C20H16Cl2O4 (P-1): calculated and measured properties

Volume: calculated: r²SCAN+rVV10 9.94 Å³/atom | expt.: 10.60 Å³/atom (296 K, diffraction)